First-principles data

formula; space group; theory; remark; volume per atom [Å³/atom]; experiment
monoclinic MoOCl2 (molybdenum oxydichloride); C2/m; revPBE; it relaxed far from the starting structure; 27; -
inverse spinel iron orthotitanate; Imma; HSE06+D3; D3 may have made this false; 11; Fe2TiO4 (Fd-3m): volume 11.14 Å³/atom (diffraction)
ZrIrSn; P-62c; B3LYP; -; 20; ZrIrSn (P-62m): volume 18.88 Å³/atom (diffraction)
rutile iron(II) fluoride; P42/mnm; HSEsol; -; 12; volume 12.16 Å³/atom (diffraction)
tetragonal Cd3As2 (cadmium arsenide); I41/acd; PBE0; -; 26; volume 25.36 Å³/atom (100 K, diffraction)
C15 ZrCo2; Fd-3m; revTPSS; -; 13; volume 13.89 Å³/atom (diffraction)
Ni2TiIn; Fm-3m; HSEsol; -; 14; -
BiMnO3; C2/c; revPBE; -; 13; -
1:2 ordered perovskite barium magnesium tantalate; -; GGA-PBE; -; 14; volume 13.65 Å³/atom (diffraction)
RbClO3; R3m; PBE+D3; -; 18; volume 17.51 Å³/atom (diffraction)
Tl2Te3; Cc; rVV10; -; 37; volume 32.91 Å³/atom (diffraction)
monoclinic KLuW2O8 (potassium lutetium tungstate); C2/c; GGA-PBE; -; 13; volume 12.78 Å³/atom (293 K, diffraction)